Simulation summary

r2SCAN+rVV10 gives CaGa2O4 (space group Fd-3m) a volume of 11.6 A^3/atom. As measured, CaGa2O4 (P21/c) has a volume of 13.29 Å³/atom (diffraction).

SG4 gives In3GaP2Sb2 (space group Cm) (at 2 GPa) a lowest ω_opt(Γ) (< 0 if imaginary) of 23.21 cm⁻¹.

r2SCAN meta-GGA predicts that Sc4O (space group Pm-3m) has a formation energy of -1.19 eV/atom.

r2SCAN meta-GGA gives PbSn6Si3 (space group R3m) a bulk elastic modulus of 48 GPa.

r2SCAN meta-GGA predicts that AlZn2La3 (space group P4/mmm) has a volume of 26.9 A^3/atom.

r2SCAN+D3(BJ)-ATM gives MoKCs2BrF5 (space group I4mm) ((001) biaxial strain, ε = +1.5%) a total magnetic moment per atom of 0.30 μB/atom.

PBEsol+D3(BJ) gives HgZnSTe (space group Pmm2) (remark: doubtful: it includes the strain energy of another functional's geometry) a formation energy of -0.35 eV/atom.

mBEEF gives CsInCdBr6 (space group P312) a calculated E_gap of 3.34 eV.

BEEF-vdW predicts that CuPdHfGe2 (space group I-4m2) has a formation energy of -0.29 eV/atom.

PET-OMAD-S (machine-learned potential) gives rhombohedral double perovskite BiBa2SbO6 ((0001) biaxial strain, ε = +2%) an E(ε) − E(0) of 8.141 meV atom⁻¹ and a mean in-plane normal stress in the tension-positive convention of 4.133 GPa.

rVV10 gives SnGeC (space group P3m1) an electronic density of states near the Fermi level (within about 0.4 eV) of 0.363 states/eV per atom.

rVV10 predicts that TlVF6 (space group R-3m) has a lowest ω_opt(Γ) (< 0 if imaginary) of -41.92 cm⁻¹.

SevenNet-0 (machine-learned potential) predicts that W2NbTa (space group Fm-3m) has a volume of 17.1 A^3/atom.

DFT-LDA predicts that ZnMgO2 (space group P-3m1) has a volume of 9.2 A^3/atom.

PBEsol+SOC predicts that Zn2AgHf (space group Fm-3m) has an electronic density of states near the Fermi level (within about 0.2 eV) of 0.469 states/eV per atom, a mean Fermi velocity ⟨vF⟩ of 5.092 10⁵ m/s, a polycrystalline shear modulus in the Voigt-Reuss-Hill approximation of 40.68 GPa, an isotropic Young's modulus in the Voigt–Reuss–Hill (VRH) scheme of 109.9 GPa, a single-crystal elastic constant C11 of 151.3 GPa and a single-crystal elastic constant C12 of 108.7 GPa.

HSE06 hybrid DFT predicts that MoCo2NiAl2 (space group I4mm) (remark: doubtful: it relaxed to a cell whose proportions differ from the given one's by over 8%) has a volume of 12.5 A^3/atom.

SevenNet-l3i5 (machine-learned potential) gives MgLuNi2P2 (space group P-3m1) a single-crystal elastic constant C44 of 33.37 GPa, a νH of 0.326, a polycrystalline longitudinal sound velocity of 4.848 km/s, a polycrystalline transverse sound velocity of 2.466 km/s and a θD from the mean sound velocity of 329.6 K.

GGA-PBEsol predicts that Ca2BaI2Br4 (space group C2) has a polycrystalline shear modulus in the Voigt-Reuss-Hill approximation of 5.58 GPa, an isotropic Young's modulus in the Voigt–Reuss–Hill (VRH) scheme of 15.34 GPa, a maximum phonon frequency at Γ (simulation cell) of 208.4 cm⁻¹, a ΔH_mix relative to BaCa2Br6 (P-31m) and BaCa2I6 (P-31m) of -1.383 meV atom⁻¹, a νH of 0.375 and a polycrystalline longitudinal sound velocity of 2.696 km/s.

HSE06 hybrid DFT predicts that PtAuWV (space group Pmmm) (lattice parameters set to VWRhPt values) has a lowest ω_opt(Γ) (< 0 if imaginary) of 81.42 cm⁻¹.

mBJ predicts that HSbS2 (space group C2/m) ((010) biaxial strain, ε = +1.6%) has a calculated Eg (direct) of 2.019 eV.

HISS gives TlIrTe2 (space group P-3m1) a calculated E_gap of 0.00 eV.

rVV10 gives TlOsOCl4 (space group C2/m) ((100) biaxial strain, ε = +1%) an electronic density of states near the Fermi level (within about 0.2 eV) of 0.571 states/eV per atom, an E(ε) − E(0) of 2.210 meV atom⁻¹ and a mean in-plane normal stress in the tension-positive convention of 1.515 GPa.

HSE06 hybrid DFT gives NbSc2LiO6 (space group R3) ((0001) in-plane biaxial strain of +4.5%, no out-of-plane cell relaxation) (remark: without LO-TO splitting) a highest optical phonon frequency at Γ of 714 cm⁻¹.

HSE06+D3(BJ) gives Ga3AlSe8 (space group P1) a calculated E_gap of 1.49 eV.

HISS predicts that SiGe (space group R-3m) has a calculated Eg (direct) of 1.513 eV.

GGA-PBEsol gives In2GeS (space group R-3m) a bulk elastic modulus of 62 GPa.

r2SCAN meta-GGA gives AgPdSc2 (space group Fm-3m) an a-axis length of 6.706 angstrom, a calculated density of 6.701 g/cm3 and a mean nearest-neighbor separation of 2.904 angstrom.

rVV10 gives Mo2SSeTe2 (space group R3m) an a-axis length of 3.444 angstrom, a c of 40.05 angstrom, a calculated density of 6.757 g/cm3 and a mean nearest-neighbor separation of 2.601 angstrom.

PET-OMAD-S (machine-learned potential) gives Al5Bi2AsSb2 (space group R3m) a volume of 28.9 A^3/atom.

HSE06 hybrid DFT predicts that Co4S3OCl4 (space group P3m1) has a calculated E_gap of 2.40 eV.

MACE-MPA-0 (machine-learned potential) predicts that Ga7P2N4Sb (space group R3m) has a single-crystal elastic constant C44 of 7.79 GPa, a νH of 0.319, a polycrystalline longitudinal sound velocity of 3.753 km/s, a polycrystalline transverse sound velocity of 1.935 km/s and a θD from the mean sound velocity of 252.6 K.

r2SCAN+D3(BJ)+SOC gives AgCNS (space group Pnnm) ((001) in-plane biaxial strain of +1.5%, no out-of-plane cell relaxation) a calculated Eg (direct) of 2.709 eV.